HoPtGe2 (Immm): calculated and measured properties

Volume
- calculated, r²SCAN: 19.08 Å³/atom
- lab: 19.27 Å³/atom (diffraction)